First-principles data

Within DFT-PBE, substitutional Nb on the Ta site in TaZrCN (No. 160) (doped with 25% niobium and biaxially strained by +4.5% in the (0001) plane) is found to have a lattice constant a of 3.353 Å, a lattice constant c of 15.29 Å, a mean distance from the doped site to its 6 nearest neighbours of 2.305 Å and a change in volume per atom of 0.089 %.
titanium orthosilicate (TiSiO4) (No. 82) was studied in DFT (LDA), where its volume equals 20.1 Å³ per atom.
a trigonal barium silicide(11-20) slab (No. 164) (8.1 Å thick film) was studied in DFT (LDA), where its work function equals 3.47 eV.
Substitutional F on the O site in 2H delafossite copper(I) gallium oxide (x_F = 25%) was studied in PBE0 (remark: doubtful), where its net spin moment of the cell equals 0.056 μB and its largest spin moment on one atom equals 0.022 μB.
Within DFT-PBEsol, a (100)-oriented surface of trisodium orthovanadate (Na3VO4) (No. 121) (7.5 Å thick film) is found to have a mean distance to the nearest neighbour of 1.887 Å, a distance between the film's outermost nuclei of 6.974 Å and a shortest distance between two atoms of 1.689 Å.
Within PBE+D3, a Si2GeSn(11-20) slab (No. 160) (H-terminated 6.2 Å slab) is found to have an ionization potential of 4.77 eV.
Within DFT-PBEsol, AlCoLi2O4 (No. 12) (remark: doubtful) is found to have a mean electronic relative permittivity of 5.130 and a long-wavelength refractive index (mean over directions) of 2.265.
Within DFT-PBEsol, substitutional C on the N site (site 2 of 3) in Nb5HfN6 (No. 187) (x_C = 16.7%) is found to have a density of states within about 0.4 eV of the Fermi level of 0.277 states/eV per atom.
Within DFT (LDA), an AlGaN2(11-20) slab (No. 156) (9.4 Å thick film) is found to have an electron affinity of 3.82 eV.
Substitutional Ge on the Si site (10-fold site) in NiCoSi4 (No. 166) (1-in-16 replacement) was studied in PET-OMat-S (machine-learned potential), where its substitution energy equals 0.63 eV.
Within DFT-PBEsol, a sheet of WVSe3S (remark: doubtful) is found to have a work function of 5.35 eV.
a MoNbN2(11-20) slab (No. 187) (4.3 Å thick film) was studied in DFT-PBE, where its density of states within about 0.2 eV of the Fermi level equals 0.704 states/eV per atom.
Within DFT-PBE, Cd4SeS3 (No. 215) is found to have a volume of 27.1 Å³ per atom.
Within BLYP, a bcc elemental tantalum(110) slab (13.9 Å thick film) is found to have a work function of 4.29 eV. Experimentally, it has a work function of 4.8 eV (bcc, (110) face).
Within DFT-PBE, substitutional Fe on the Co site (site 2 of 2) in C14 Co2Ta (No. 194) (x_Fe = 12.5%) is found to have a density of states within about 0.4 eV of the Fermi level of 1.315 states/eV per atom, a spin polarisation near the Fermi level of -2.22 %, a net spin moment of the cell of 1.849 μB and a largest spin moment on one atom of 1.043 μB.
a wurtzite cadmium(II) selenide(10-10) slab (3.8 Å thick film) was studied in DFT (r2SCAN), where its ionization potential equals 5.86 eV. Experimentally, CdSe (wurtzite, P63mc) has an ionisation energy of 6.62 eV (photothreshold).
A (001) film of Pb (about 7 Å thick, with Sb for the outermost Pb) was studied in BLYP, where its work function equals 4.50 eV.
Within r2SCAN+D3(BJ), AgBiBa6N2 (P-6m2) is found to have a calculated band gap of 0.00 eV.
Substitutional Ge on the Ga site (site 1 of 4) in Ga4Te2SeS (No. 156) (1-in-16 replacement) was studied in r2SCAN+D3(BJ) (remark: doubtful: the moment doesn't fit the electron count, so bands are partly filled on this k-mesh), where its net spin moment of the cell equals 0.556 μB and its largest spin moment on one atom equals 0.084 μB.
Within PBE+D3(BJ), a sheet of ZrSnS2Se2 (Pm) (2 layers) (remark: doubtful) is found to have a work function of 6.01 eV.
tetragonal bismuth(III) oxybromide was studied in PBE+D3(BJ), where its volume equals 20.9 Å³ per atom. Measurements on it find a volume of 20.64 Å³/atom (diffraction).
A neutral P-on-Cl antisite in a sheet of WPCl (36-atom cell, from the pure elements) was studied in DFT-PBEsol, where its formation energy equals 1.53 eV.
Substitutional Mg on the Al site (site 1 of 2) in AlBN2 (No. 156) (ε_biaxial = -2%, strain plane (0001) in the ordered-cell basis, doping level 1/8) was studied in PET-OMat-S (machine-learned potential), where its substitution energy equals 3.29 eV.
Within PBE0@PBE, a (001)-oriented surface of bismuth disulfide (BiS2) (No. 12) (22.0 Å thick film) is found to have a calculated band gap of 2.32 eV. In the lab, BiS2 (monoclinic high-pressure phase, C2/m) shows a band gap of 1.1 eV (powder, UV-Vis-NIR spectroscopy).
Within DFT (r2SCAN), a β-iron monoboride(001) slab (7.9 Å thick film) (remark: doubtful) is found to have a work function of 4.61 eV. As measured, FeB (Pnma) has a work function of 3.6 eV.
A neutral N vacancy (site 1 of 8) in GaAl7N8 (Pm) (32-atom cell, from the pure elements) was studied in DFT-PBEsol, where its formation energy equals 6.05 eV.
a monoclinic hafnium(IV) oxide(010) slab (10.3 Å thick film) was studied in rSCAN (remark: doubtful: it includes the strain energy of another functional's geometry), where its surface energy equals 2.95 J/m².
The (100) surface of Sc4AlN5 (C2/m) (4.5 Å film) was studied in DFT (LDA) (remark: doubtful: it includes the strain energy of another functional's geometry), where its surface energy equals 3.72 J/m².
an AgTi(110) slab (No. 129) (4.0 Å thick film) was studied in DFT (LDA), where its mean distance to the nearest neighbour equals 2.694 Å, its distance between the film's outermost nuclei equals 1.954 Å and its shortest distance between two atoms equals 2.638 Å.
The (100) surface of ZrO2 (Pca21) (5.3 Å film) was studied in DFT (LDA), where its ionization potential equals 7.75 eV.
The (110) surface of B2 MgAg (Pm-3m) (11.6 Å film) was studied in DFT-PBEsol, where its work function equals 4.17 eV.
Within SevenNet-0 (machine-learned potential), Mg4AlSb (R-3m) is found to have a formation energy of -0.09 eV per atom.